First-principles data

When CrSnS2 (Cm) is calculated with r2SCAN+rVV10, the volume is 20 Å³/atom.
We ran r²SCAN on CuPaS3 (Cmcm) and found that its volume is 20 Å³/atom.
When UBi2AgS6 (R3) is calculated with r2SCAN+rVV10, the volume is 25 Å³/atom.
When BaSrS2O6 (C2/c) is calculated with r²SCAN, the volume is 16 Å³/atom.
We ran r²SCAN on Pt6NiLa2Ge (C2/m) and found that its volume is 20 Å³/atom.
When Pd3Pt2Au (P4/mmm) is calculated with r²SCAN, the volume is 15 Å³/atom.
We ran r2SCAN+rVV10 on NpCs2Br6 (Fm-3m) and found that its volume is 37 Å³/atom.
We ran r²SCAN on IrMn8Nb3 (P3m1) and found that its volume is 14 Å³/atom.
We ran r²SCAN on Au2Nb2Ta3 (P-1) and found that its volume is 18 Å³/atom.
We ran r2SCAN+rVV10 on C16H18O2 (C2/c) and found that its volume is 9 Å³/atom.
When Ca3Ni6IrB2 (R-3m) is calculated with r²SCAN, the volume is 13 Å³/atom.
When FeWV6 (Amm2) is calculated with r²SCAN, the volume is 13 Å³/atom.
When K3Zr(SO4)F5·H2O (P21/c) is calculated with r²SCAN, the volume is 14 Å³/atom. In the lab, K3Zr(SO4)F5·H2O (P21/c) shows a volume of 14.51 Å³/atom (diffraction).
We ran r2SCAN+rVV10 on Rb2CeErSe4 (P2/m) and found that its volume is 31 Å³/atom.
When PtTiS4 (P2/m) is calculated with r2SCAN+rVV10, the volume is 19 Å³/atom.
We ran r²SCAN on In2Mg3Sc4 (P-3m1) and found that its volume is 23 Å³/atom.
When Co3La6Ge (P21/m) is calculated with r²SCAN, the volume is 27 Å³/atom.
When Sc6Zn5Si (Cmmm) is calculated with r²SCAN, the volume is 18 Å³/atom.
We ran r²SCAN on NiCrN2 (I-42d) and found that its volume is 10 Å³/atom.
We ran r²SCAN on Eu3Ni13B2 (P6/mmm) and found that its volume is 13 Å³/atom.
When Y6Ge3SeS2 (C2/m) is calculated with r²SCAN, the volume is 24 Å³/atom.
We ran r2SCAN+rVV10 on C3H5BrCuN3S (P21/c) and found that its volume is 12 Å³/atom. In experiments on C3H5BrCuN3S (P21/c), the volume is 12.52 Å³/atom (100 K, diffraction).
When Sc7PBr12 (R-3) is calculated with r2SCAN+rVV10, the volume is 26 Å³/atom.
When Sn2AuPdSr (I-4m2) is calculated with r²SCAN, the volume is 25 Å³/atom.
When SnCu2S3 (Fdd2) is calculated with r²SCAN, the volume is 20 Å³/atom. Measurements on SnCu2S3 (Cc) find a volume of 20.11 Å³/atom (diffraction).
We ran r²SCAN on Ba2Pt4In3Sb (P-4m2) and found that its volume is 24 Å³/atom.
When U2SrS6 (P-31m) is calculated with r2SCAN+rVV10, the volume is 28 Å³/atom.
We ran r2SCAN+U on TiMg30SrO32 (P4/mmm) and found that its volume is 10 Å³/atom.
When MoCaSr2N4 (Pmn21) is calculated with r²SCAN, the volume is 18 Å³/atom.
We ran r²SCAN on Rh6MnTi (P4/mmm) and found that its volume is 14 Å³/atom.
When MnSb (Pmma) is calculated with r²SCAN, the volume is 22 Å³/atom. Measurements on MnSb (P63/mmc) find a volume of 21.42 Å³/atom (diffraction).
We ran r²SCAN on NiYSi (P-6m2) and found that its volume is 18 Å³/atom.